At the hybrid DFT (HSE06) level, the (010) face of MgMnZn6 [Amm2] (4.1 Å thick) shows a computed band gap of 0.00 eV. At the DFT (r2SCAN) level, ordered Cd0.75Hg0.25S0.75Te0.25 [P1] shows a computed band gap of 0.44 eV. According to DFT (PBEsol), the (100) face of zircon LuVO4 (7.0 Å thick) has a computed band gap of 3.07 eV. Experimentally, bulk LuVO4 (I41/amd) has a band gap of 3.87 eV (luminescence excitation spectra). At the hybrid DFT (HSE06) level, PbBi2S4 [R-3m] shows a computed band gap of 1.37 eV. According to HSE12, the (10-10) surface of Pb2Sn4S3Se3 [P-3m1] (7.2 Å film) has a computed band gap of 1.04 eV. According to LC-ωPBE, Ag2CdSnS4 [Pmn21] has a computed band gap of 6.42 eV. At the HISS+SOC level, TaCuZn2 [P4mm] shows a computed band gap of 0.00 eV. At the GW (G0W0@r2SCAN) level, the (010) face of ordered Hg0.6Zn0.4Te [Imm2] (11.2 Å thick) shows a computed band gap of 1.92 eV. According to hybrid DFT (HSE06), a thin film exposing the (110) face of Sr4Ca3 (slab thickness ca. 10 Å, Miller indices {110} in the underlying cubic lattice, Y substitution at the outermost Ca positions) has a computed band gap of 0.00 eV. At the MS2 level, Sr2MgS2I2 [I4/mmm] shows a computed band gap of 2.68 eV. At the hybrid DFT (HSE06) level, the (10-10) face of MnFeAs [P-62m] (5.4 Å thick) shows a computed band gap of 0.00 eV. According to hybrid DFT (HSE06), ordered MgGeP1.5Sb0.5 [C2] has a computed band gap of 1.64 eV. According to DFT (PBEsol), CoCu3 [P-6m2] has a computed band gap of 0.00 eV. At the MS-PBEl level, the (10-11) surface of CaMg3 [P63/mmc] (7.9 Å film) shows a computed band gap of 0.00 eV. At the evGW0@r2SCAN level, a 2D form of CoSI [C2/m] (2L) shows a computed band gap of 1.81 eV. At the r2SCAN+rVV10 level, the (001) face of YCo4Sn6 [I-42m] (4.6 Å thick) shows a computed band gap of 0.00 eV. At the hybrid DFT (HSE06) level, Y4PdCu2Zn [R-3m] shows a computed band gap of 0.00 eV. According to sX-LDA, Na2CaMgBr6 [R3] has a computed band gap of 4.81 eV. According to hybrid DFT (HSE06), Pd4PtAg3 [Pm] has a computed band gap of 0.00 eV. At the hybrid DFT (HSE06) level, the (010) surface of Mg2CdHgSe4 [Cm] (4.3 Å film) shows a computed band gap of 3.05 eV. At the r2SCAN+rVV10 level, ScZrGe [P4/nmm] shows a computed band gap of 0.00 eV. At the hybrid DFT (HSE06) level, Ca2NH [Fd-3m] shows a computed band gap of 2.46 eV. At the r2SCAN+SOC level, La3YSn4 [Cm] shows a computed band gap of 0.00 eV. At the HISS level, the (010) face of ordered In0.5Ga0.5S [P21/m] (9.2 Å thick) shows a computed band gap of 1.97 eV. According to HISS, a 2D form of CoSeBr [C2/m] (3L) has a computed band gap of 2.32 eV. According to r2SCAN+D3(BJ), V2CS2 [P-3m1] has a computed band gap of 0.00 eV. According to HISS, the (010) face of ordered Si0.5Ge0.5 [P21/m] (3.9 Å thick hydrogen-passivated film) has a computed band gap of 3.14 eV. In experiments on Si0.5Ge0.5 (alloy, amorphous), the optical gap is 1.45 eV (film, hydrogenated a-Si,Ge:H, about 50 at.% Ge, glow discharge, Tauc plot). According to r2SCAN+SOC, the (11-20) face of Ta2W3Mo4 [P-3m1] (6.7 Å thick) has a computed band gap of 0.00 eV. At the DFT (r2SCAN) level, the (100) face of BiSb3Te6 [Imm2] (4.3 Å thick) shows a computed band gap of 0.00 eV. Measurements on bulk BiSb3Te6 (alloy, R-3m) find a band gap of 0.17 eV (FTIR absorption edge). At the r2SCAN+D3(BJ) level, ZrNbSe4 [P2/m] shows a computed band gap of 0.00 eV. At the hybrid DFT (HSE06) level, a thin film exposing the (11-20) face of Zr4GeC2As (film thickness ~8 Å) shows a computed band gap of 0.00 eV. At the HISS level, the (010) surface of Ti4W [P21/m] (6.9 Å film) shows a computed band gap of 0.00 eV.